With PBE, we obtain for SnSi2O6 (C2) (-1.6% biaxial strain in the (001) plane) a calculated smallest direct gap of 3.466 eV. Calculations on Nb3Sn (Pm-3m) (+1.2% shear strain between [001] and [110]) with PBE yield a density of states within about 0.2 eV of the Fermi level of 1.041 states/eV per atom, an energy relative to the unstrained cell of 0.597 meV/atom and a shear stress of 0.843 GPa. With PBE, we obtain for GeSn2N4 (P21/m) (remark: doubtful: it includes the strain energy of another functional's geometry) a formation energy of 0.35 eV per atom. With PBE, we obtain for Fe3SnGe (R3m) a density of states within about 0.2 eV of the Fermi level of 0.541 states/eV per atom, a spin polarisation near the Fermi level of 16.62 % and a largest spin moment on one atom of 2.143 μB. Calculations on InSc2F9 (Cmmm) with PBEsol yield a bulk modulus of 95 GPa. Calculations on ordered InSe0.875S0.125 (P3m1) (+1.5% shear strain between [11-20] and [0001]) with PBE+D3(BJ) yield a mean distance to the nearest neighbour of 2.645 Å, a shortest distance from S to its first shell of neighbours of 2.568 Å and a longest distance from S to its first shell of neighbours of 2.569 Å. With PBEsol, we obtain for CsBiO3 (Pm-3m) (-1.6% uniaxial strain along [001]) a density of 8.002 g/cm³, a mean distance to the nearest neighbour of 2.335 Å, a shortest distance from Bi to its first shell of neighbours of 2.136 Å, a longest distance from Bi to its first shell of neighbours of 2.176 Å and a mean transverse strain of 0.245 %. With HSE06@PBE, we obtain for CdZnS2 (P3m1) a calculated band gap of 2.29 eV. Calculations on La4Ti3O12 (R-3) (-2.25% biaxial strain in the (0001) plane, other dimensions held) with PBEsol yield a mean electron effective mass of 1.48 electron masses. Calculations on BAl3Sb2As2 (Amm2) with PBE+D4 yield a lowest optical phonon at the zone centre (negative if imaginary) of 43.66 cm⁻¹. With PBEsol, we obtain for ZrTi2N3 (I4/mmm) (-2% biaxial strain in the (001) plane) a lowest optical phonon at the zone centre (negative if imaginary) of 174.2 cm⁻¹. Calculations on CuPt-ordered In0.5Ga0.5P (R3m) (+1.5% uniaxial strain along [0001], other dimensions held) with PBEsol yield a mean distance to the nearest neighbour of 2.417 Å, a shortest distance from Ga to its first shell of neighbours of 2.368 Å and a longest distance from Ga to its first shell of neighbours of 2.428 Å. Calculations on ordered Mg0.25Zn0.75Se (P3m1) (+3% biaxial strain in the (0001) plane) with PET-OMAD-S (machine-learned potential) yield a volume of 24.2 Å³ per atom. Calculations on a sheet of CdSb2SnS6 with PET-MAD-S 1.6 (machine-learned potential) yield a formation energy of -0.21 eV per atom. With PBE, we obtain for LiNbO2 (P-6m2) a volume of 10.3 Å³ per atom. When LiNbO2 (P63/mmc) is measured, the volume is 9.66 Å³/atom (diffraction). Calculations on Pd2Ru2GeSi (P-6m2) with PBE yield a density of states within about 0.2 eV of the Fermi level of 0.714 states/eV per atom. With MACE-MPA-0 (machine-learned potential), we obtain for SrCu4As2 (R-3m) (-3% biaxial strain in the (0001) plane, other dimensions held) an energy relative to the unstrained cell of 23.30 meV/atom and a mean in-plane stress, positive in tension of -7.887 GPa. With PBE, we obtain for MgZrO3 (R3c) a static dielectric constant of 20.4. With HSE06@PBE, we obtain for AlAsS2Se2 (P-4) (+2% uniaxial strain along [110], other dimensions held) a calculated smallest direct gap of 2.009 eV. With PBEsol, we obtain for palmierite-type Sr3V2O8 (+2.4% uniaxial strain along [0001]) (remark: doubtful) a hole mass (harmonic mean over directions) of 2.094 m_e. Calculations on AgBiO2 (R-3m) with LAK yield a calculated smallest direct gap of 1.512 eV. With LDA, we obtain for L10 PtZn (-1% biaxial strain in the (001) plane) a volume of 13.5 Å³ per atom. As measured, unstrained PtZn (P4/mmm) has a volume of 14.40 Å³/atom (diffraction). Calculations on Pt3Ni3Sn2 (P-4m2) (-2.4% uniaxial strain along [110]) with r2SCAN (remark: doubtful) yield a density of states within about 0.2 eV of the Fermi level of 0.373 states/eV per atom. Calculations on GaAl2Sb2As (P3m1) (+2% biaxial strain in the (10-10) plane) with PET-OMAD-S (machine-learned potential) yield an energy relative to the unstrained cell of 6.847 meV/atom and a mean in-plane stress, positive in tension of 2.031 GPa.